First-principles data

DFT-PBEsol run on Cs6OCl4 (space group R-3c), point defect Te(Cl) (8-fold site), substitution level 1/16 finished: substitution energy = 3.0 eV
PBE+D3 run on MgSbSe3 (space group R-3), sheet, 3 layers finished: calculated energy gap = 0.9 eV
DFT (LDA) run on NiAl4 (space group I4/m), (001) surface, 9.7 Å film finished: near-Fermi-level density of states (DOS, window half-width ≈ 0.2 eV) = 0.326 states/eV per atom
DFT (LDA) run on ordered InSe0.5S0.5 (space group P-3m1), ultrathin sheet, thickness 1 layer (remark: doubtful) finished: electron affinity = 4.5 eV
PBE+D3(BJ) run on YBr3 (space group C2/m), sheet, 2 layers finished: avg. NN distance r_NN = 2.794 Å, out-of-plane distance between the outermost atoms = 9.633 Å, mean interlayer d-spacing = 6.418 Å
DFT-PBE run on FeB-type titanium monosilicide finished: average volume per atom = 15 A^3/atom
DFT-r2SCAN run on ordered Hf0.75Zr0.25O2 (space group Pmm2), point defect N(O) (site 2 of 6), doped with 12.5% nitrogen (remark: doubtful) finished: total magnetic moment per cell = 1 μB, largest local magnetic moment (spin contribution) = 0.498 μB
HSE06@PBE run on cesium triiodide(001) surface (space group Pnma), t_film = 10.5 Å finished: calculated smallest valence-to-conduction band gap at the same k-point = 2.783 eV [measured: bulk CsI3 (Pnma): band gap 1.79 eV (single crystal)]